First-principles data

CuSCN (Pbca, orthorhombic) was studied in DFT-PBE, where its volume equals 16.8 Å³ per atom. Experiment gives it a volume of 16.53 Å³/atom (diffraction).
Within DFT (LDA), NiBaF4 (Cmc2_1, orthorhombic) is found to have a high-frequency relative permittivity of 4.05.